Computed values

| Crystal | Space group | System | measured | Theory | Remark | Result |
|---|---|---|---|---|---|---|
| orthorhombic WMoGeSi3 | Amm2, orthorhombic | (010) surface plane, film thickness 4.6 Å | - | GGA-PBEsol | - | avg. NN distance rNN 2.528 Å; z_max − z_min of the slab's atomic positions 2.936 Å; minimum distance between any two atoms 2.493 Å |
| orthorhombic Hf5ScFeSb2 | Amm2, orthorhombic | - | - | GGA-PBE | - | volume 21 Å3/atom |
| SnGe5 | P3m1 | neutral Ge interstitial, 24-atom cell | - | GGA-PBE | - | largest displacement of a host atom 0.148 Å |
| FeCoSeTe | Pmm2 | sheet, 1 layer | - | LDA | doubtful: it includes the strain energy of another functional's geometry | formation enthalpy 0.0 eV atom⁻¹ |
| hexagonal ordered W0.5Mo0.5Se2 | P-6m2, hexagonal | point defect Re_{Mo}, 1 in every 4 substituted | W0.5Mo0.5Se2 (monolayer, P63/mmc): optical gap = 1.57 eV (monolayer, 300 K, photoluminescence) | PBE+D3(BJ) | - | calculated largest eigenvalue gap in the neighborhood of the Fermi level 0.634 eV; calculated energy gap between occupied and unoccupied states 0.000 eV |
| trigonal In4TeSeS2 | P3m1, trigonal | neutral point defect Cu_{i}, -1.5% biaxial epitaxial strain on (0001) (ordered-phase indexing), 32-atom simulation cell | - | PBE+D3(BJ) | - | largest displacement of a host atom 0.306 Å |
| rhombohedral La2FeAlO6 | R-3, rhombohedral | point defect Mg_{Fe}, 1 in every 4 substituted | - | GGA-PBEsol | - | lattice parameter along the a axis 5.390 Å; lattice parameter c 13.05 Å; doped-site bond distance d_avg, averaged over the 6 nearest neighbours 2.009 Å; relative variation of the volume per atom 1.341 % |
| Bi3SbSe3Te3 | - | point defect Br_{Se} (next to 3 Bi) in a sheet, 1 in every 6 substituted | - | revPBE | doubtful | cell spin magnetic moment 0.333 μ_B; largest local magnetic moment (spin contribution) 0.037 μ_B |
| tetragonal HfSnSi2O8 | I-4m2, tetragonal | point defect Sc_{Sn}, 1 in every 4 substituted | - | GGA-PBEsol | - | calculated largest eigenvalue gap in the neighborhood of the Fermi level 2.803 eV; calculated energy gap between occupied and unoccupied states 0.000 eV |
| monoclinic WMoS2Se2 | Cm, monoclinic | 2D slab, layer count 2 | - | SCAN | doubtful | VBM depth below vacuum 4.6 eV |
| orthorhombic ZrGe2SiO8 | Cmmm, orthorhombic | (010) surface plane, film thickness 9.6 Å | - | rigid-ion Morse (force field) | - | E_surf 1.9 J/m² |
| orthorhombic In2Al2PSb3 | Pmm2, orthorhombic | point defect Sn_{In} (next to 4 Sb), 25% Sn doping | - | rSCAN | - | calculated largest eigenvalue gap in the neighborhood of the Fermi level 0.326 eV; calculated energy gap between occupied and unoccupied states 0.000 eV |
| trigonal BaZrS3 (barium zirconium sulfide) | P3m1, trigonal | (11-20) surface plane, film thickness 6.7 Å | - | HSE06@PBE | - | VBM depth below vacuum 6.0 eV |
| rhombohedral HfTiNO | R3m, rhombohedral | point defect F_{O}, 25% F doping | - | GGA-PBEsol | - | density of electronic states g(E) within roughly 0.4 eV on either side of the Fermi level 0.460 states/eV per atom |
| zinc-blende gallium bismuthide | - | neutral point defect Bi_{i}, Ga-rich environment, 32 atoms per supercell | - | GGA-PBE | - | defect formation energy 1.7 eV |
| tetragonal bismuth oxybromide | P4/nmm, tetragonal | - | volume = 20.64 Å³/atom (diffraction) | MACE-MPA-0+D3(BJ) (machine-learned potential) | - | volume 21 Å3/atom |